First-principles data

## HgCd2Te2Se (Cmc21)
r2SCAN and r2SCAN+rVV10 results
total (electronic + ionic) dielectric constant: 13.2

## CaGaF5 (C2/c)
r2SCAN results
total (electronic + ionic) dielectric constant: 6.4

## KGaI4 (P21/c)
r2SCAN and r2SCAN+rVV10 results
total (electronic + ionic) dielectric constant: 5.7

## HfP2O6F2 (P-3m1)
r2SCAN and r2SCAN+rVV10 results
total (electronic + ionic) dielectric constant: 6.7

## ZnCoGeO4 (P4122)
r2SCAN+U and HSE06 results
total (electronic + ionic) dielectric constant: 10.1

## SmSI (R-3m)
r2SCAN and r2SCAN+rVV10 results
total (electronic + ionic) dielectric constant: 9.0

## double perovskite NaBa2IO6
r2SCAN results
total (electronic + ionic) dielectric constant: 12.6

## Cd2ZnTe3 (Cc)
r2SCAN and r2SCAN+rVV10 results
total (electronic + ionic) dielectric constant: 10.5

## Cu4Mo5O17 (P-1)
r2SCAN results
total (electronic + ionic) dielectric constant: 17.2

## AcOCl (P4/nmm)
r2SCAN results
total (electronic + ionic) dielectric constant: 13.3

## lanthanum yttriate (Ibca)
r2SCAN results
total (electronic + ionic) dielectric constant: 16.1
experiment: LaYO3 (Pnma): static permittivity 29 (film, La2O3 and Y2O3 combined 1:1)

## LaMnN2 (Pmmn)
r2SCAN and PBEsol+U results
total (electronic + ionic) dielectric constant: 41.9

## Ba4ZrO6 (R-3c)
r2SCAN results
total (electronic + ionic) dielectric constant: 26.0

## RuC4O4F6 (P-1)
r2SCAN+rVV10 and HSE06 results
total (electronic + ionic) dielectric constant: 3.0

## TiV2O6 (Cm)
r2SCAN+U and HSE06 results
total (electronic + ionic) dielectric constant: 30.3

## SrAl2TeO6 (C2/c)
r2SCAN results
total (electronic + ionic) dielectric constant: 8.3

## Ag4Hg3Sn2Se9 (P1)
r2SCAN and r2SCAN+rVV10 results
total (electronic + ionic) dielectric constant: 15.7

## Ag2ZnSiTe4 (I-42m)
r2SCAN and r2SCAN+rVV10 results
total (electronic + ionic) dielectric constant: 11.9

## CCTO (calcium copper titanium oxide)
r2SCAN and HSE06 results
total (electronic + ionic) dielectric constant: 138.0
experiment: static permittivity 110 (ceramic, bulk grain response, low temperature, approximate, about 90% dense, impedance spectroscopy)

## AgBiOF2 (Cmcm)
r2SCAN results
total (electronic + ionic) dielectric constant: 23.3

## Cs3(B12H12)Br (R-3m)
r2SCAN results
total (electronic + ionic) dielectric constant: 5.4

## Ba2AgSbO6 (I4/m)
r2SCAN results
total (electronic + ionic) dielectric constant: 19.4

## sulvanite-type copper vanadium telluride
r2SCAN and r2SCAN+rVV10 results
total (electronic + ionic) dielectric constant: 11.4

## Cs4PbCl6 (R-3c)
r2SCAN and r2SCAN+rVV10 results
total (electronic + ionic) dielectric constant: 7.1

## Ni3O4 (Cmmm)
PBEsol+U results
total (electronic + ionic) dielectric constant: 10.3

## T2-MgAl2C2 (P-3m1)
r2SCAN results
total (electronic + ionic) dielectric constant: 20.1

## Hf2TiPd4Sb4 (I-42m)
r2SCAN results
total (electronic + ionic) dielectric constant: 21.2

## Mg2RuO4 (P4122)
r2SCAN and PBEsol+U results
total (electronic + ionic) dielectric constant: 26.1

## Ba4Lu6O13 (Iba2)
r2SCAN results
total (electronic + ionic) dielectric constant: 17.1

## NaTbSe2 (R-3m)
r2SCAN and r2SCAN+rVV10 results
total (electronic + ionic) dielectric constant: 13.2

## π-gadolinium orthoborate (C2/c)
r2SCAN and HSE06 results
total (electronic + ionic) dielectric constant: 12.0

## cobalt orthogermanate (R-3m)
r2SCAN+U and PBEsol+U results
total (electronic + ionic) dielectric constant: 10.4
experiment: Co2GeO4 (Fd-3m): static permittivity 10.08 (polycrystal, kHz capacitance)